First-principles data

Formula; Space group; System; Theory; Remark; Result; observed
GeSb2SeTe3; Cm; -; LDA; -; average volume per atom 28.4 Å3/atom; -
tetragonal WSi2; -; under uniaxial strain of -2.4% in the [001] direction; PET-MAD-S 1.6 (machine-learned potential); without LO-TO splitting; top zone-centre optical mode 477 cm-1; WSi2 (I4/mmm): highest zone-centre phonon 450 cm⁻¹ (film, Raman scattering)
LiSbO3; R-3; lattice parameters set to LiBiO3 values; optB86b-vdW; -; harmonic average of the effective mass of holes over crystal directions 3.708 mₑ; -
NbSSe; -; atomically thin sheet; r²SCAN; -; density of states N(E) averaged over approximately EF ± 0.2 eV 0.918 states/eV per atom; -
GaAlNAs; P3m1; -; PBEsol; -; enthalpy of formation -0.26 eV atom⁻¹; -
CdZn4S3Se2; R3m; -; PET-MAD-S 1.6 (machine-learned potential); -; average volume per atom 22.0 Å3/atom; -
C14 Laves phase TiFe2; P63/mmc; +1.2% uniaxial strain along [0001]; EAM (force field); -; average volume per atom 13.3 Å3/atom; unstrained TiFe2 (P63/mmc): volume 13.00 Å³/atom (diffraction)
InBi; Fm-3m; -; PBE; -; average volume per atom 32.0 Å3/atom; InBi (P4/nmm): volume 29.88 Å³/atom (diffraction)
Mg2GeSiAs4; I-4; under an applied pressure of 10 GPa; TASK; -; theoretical bandgap 0.86 eV; -
MnFeCo6; P4/mmm; -; PET-OMat-S (machine-learned potential); -; average volume per atom 11.0 Å3/atom; -
NbMo3S4Se4; P3m1; -; LDA; -; density of states N(E) averaged over approximately EF ± 0.4 eV 0.205 states/eV per atom; -
MnFeCo3Pd3; Pmmm; +3% shear, axes [100] and [001]; PET-OMat-S (machine-learned potential); -; "energy relative to the unstrained structure 3.920 meV atom⁻¹; shear stress τ 3.197 GPa"; -
Ge2Sb2Se2Te3; Cm; under uniaxial strain of +0.5% in the [100] direction; PET-OMat-S (machine-learned potential); -; average volume per atom 30.9 Å3/atom; -
ZrWC; P4_2/mcm; -; PBEsol; -; enthalpy of formation 0.04 eV atom⁻¹; -
Sr2HfSnO6; P4/mmm; -; MACE-MPA-0 (machine-learned potential); -; enthalpy of formation -2.93 eV atom⁻¹; -
CuAgCl2; P-4m2; at 2 GPa; PBEsol; -; average volume per atom 20.6 Å3/atom; -